WC predicts that Nb6C5N [P-31m] (remark: doubtful: it includes the strain energy of another functional's geometry) has an energy of mixing from NbN and NbC in the P63/mmc structure of -10.32 meV/atom.
hybrid DFT (HSE06) predicts that an ultrathin sheet of Hf2ZrPtS8 has a calculated band gap of 1.7 eV.
DFT-PBEsol gives substitutional cobalt on the nickel site in nickel ditelluride [Pa-3] (1 out of 8) (remark: doubtful) a substitution energy of 0.1 eV.
PET-MAD-S 1.6 (machine-learned potential) predicts that a (100)-oriented surface of Sr2LaTaAs4 [C2/m] (21.4 Å thick film) has a surface energy of 1.3 J/m2.
PET-OMAD-S (machine-learned potential) gives an ultrathin sheet of α-stannous selenide [Pnma] (1L) (remark: doubtful: it includes the strain energy of another functional's geometry) an energy of formation of -0.3 eV/atom.
PET-MAD-S 1.6 (machine-learned potential) predicts that a (010)-oriented surface of HfMoP2 [Imm2] (3.4 Å thick film) has a surface energy of 2.1 J/m2.
PET-MAD-S 1.6+D3(BJ) (machine-learned potential) gives Cs3Rb5Pb2Cl12 [R32] a shear modulus (Hill average) of 9.03 GPa, a Young's modulus (Hill average) of 22.92 GPa, a highest zone-centre vibration of the computed cell of 210.8 cm⁻¹, an energy of mixing from Cs4PbCl6 and Rb4PbCl6 in the R-3c structure of -0.591 meV/atom, a Poisson's ratio (Hill average) of 0.269 and a longitudinal speed of sound in a polycrystal of 2.810 km/s.
PBE+D3 gives the (010) surface of Ca2PbO4 [Pbam] (9.9 Å film) an electron affinity of 3.4 eV.
DFT-PBE gives a (111)-oriented surface of molybdenum (4.5 Å thick film) (remark: doubtful: it includes the strain energy of another functional's geometry) a surface energy of 3.0 J/m2. Measurements on Mo (bcc, Im-3m) find a mean surface energy of 2.2 J/m².
PET-OMAD-S (machine-learned potential) gives a (010)-oriented surface of Cd3ZnS2Se2 [Cm] (6.2 Å thick film) a surface energy of 0.4 J/m2.
DFT-PBE gives a neutral interstitial nitrogen atom in PdPtTe2 [P-3m1] (36-site supercell) a density of states within about 0.4 eV of the Fermi level of 0.515 states/eV per atom.
DFT-PBEsol gives a (100) surface slab of NaGa4 (around 8 angstroms thick, outermost gallium swapped out for silicon) a work function of 3.4 eV.
PET-OMat-S+D3(BJ) (machine-learned potential) predicts that ScInSe3 [P3m1] has an elastic constant C44 of 12.01 GPa.
DFT (r2SCAN) predicts that C15 CaAl2 [Fd-3m] has a lattice constant a of 7.986 Å. In the lab, it shows a = 8.04 Å (C15 (Cu2Mg type), diffraction).
DFT (r2SCAN) gives a (110)-oriented surface of calcium boride [Pm-3m] (8.8 Å thick film) a mean distance to the nearest neighbour of 1.849 Å, a distance between the film's outermost nuclei of 7.559 Å and a shortest distance between two atoms of 1.636 Å.
DFT-PBE gives the (010) surface of NbMo [Cmmm] (13.8 Å film) a surface energy of 2.4 J/m2.
DFT (r2SCAN) predicts that substitutional arsenic on the germanium site in WSiGe [Pmmn] (1 out of 8) has a substitution energy of 0.4 eV.
MACE-MPA-0 (machine-learned potential) predicts that substitutional aluminum on the nickel site in L10 CuNi [P4/mmm] (1 out of 16) has a substitution energy of -1.5 eV.
PW91 predicts that a (110)-oriented surface of B2 ScRu (13.6 Å thick film) has a density of states within about 0.2 eV of the Fermi level of 0.880 states/eV per atom.
DFT-PBE predicts that substitutional arsenic on the germanium site in MnP-type nickel monogermanide (1 out of 16) has a density of states within about 0.4 eV of the Fermi level of 0.365 states/eV per atom.
LAK gives neutral lithium on the bismuth site in LiBiSe2 [R-3m] (28-atom host supercell, chemical potentials taken from the elemental phases) (remark: doubtful: it includes the strain energy of another functional's geometry) a defect formation energy of 0.0 eV.
PBE0@PBE predicts that ordered Ga0.25Al0.75N [P3m1] has a calculated band gap of 5.3 eV. As measured, Ga0.25Al0.75N (alloy, P63mc) has a band gap of 5.2 eV (film, doped, 295 K, photoluminescence).
DFT (r2SCAN) gives a (100)-oriented surface of In2AlAs3 [I-4m2] (8.4 Å thick film) an electron affinity of 3.9 eV.
DFT-PBEsol gives substitutional phosphorus on the carbon site in B1 tantalum(IV) carbide (1 out of 16) a density of states within about 0.4 eV of the Fermi level of 0.299 states/eV per atom.
DFT (LDA) gives a (010)-oriented surface of dilanthanum trisulfide [Pnma] (6.1 Å thick film) a calculated smallest direct gap of 1.765 eV. In experiments on bulk La2S3 (γ, Th3P4-defect structure, I-43d), the optical gap is 2.8 eV.
DFT-PBE predicts that substitutional germanium on the aluminum site in B2 ruthenium monoaluminide [Pm-3m] (1 out of 16) has a density of states within about 0.4 eV of the Fermi level of 0.702 states/eV per atom.
CHGNet 0.3.0 (machine-learned potential) gives a (0001)-oriented surface of caesium [P63/mmc] (8.8 Å thick film) a surface energy of 0.0 J/m2.
DFT-PBEsol predicts that a (110)-oriented surface of SrZn2N2 [P2/m] (7.6 Å thick film) (remark: doubtful) has a work function of 3.5 eV.
DFT-PBE gives HfTi3S7O [Amm2] a volume of 20 Å³/atom.
MACE-MPA-0 (machine-learned potential) predicts that InGa3Al2As2Sb4 [C2] (remark: doubtful: the cell and its end members may not have kept one structure) has an energy of mixing from In2AlAsSb2 and Ga2AlAsSb2 in the F222 structure of 3.386 meV/atom.
DFT-PBE gives L12 Pd3Au a density of 13.38 g/cm³, a mean distance to the nearest neighbour of 2.829 Å, a lattice constant a of 4.001 Å, a mean distance from Pd to its 12 nearest neighbours of 2.829 Å and a mean distance from Au to its 12 nearest neighbours of 2.829 Å.
DFT (r2SCAN) gives a (111)-oriented surface of antifluorite sodium monosulfide (11.3 Å thick film) an ionization energy of 4.2 eV.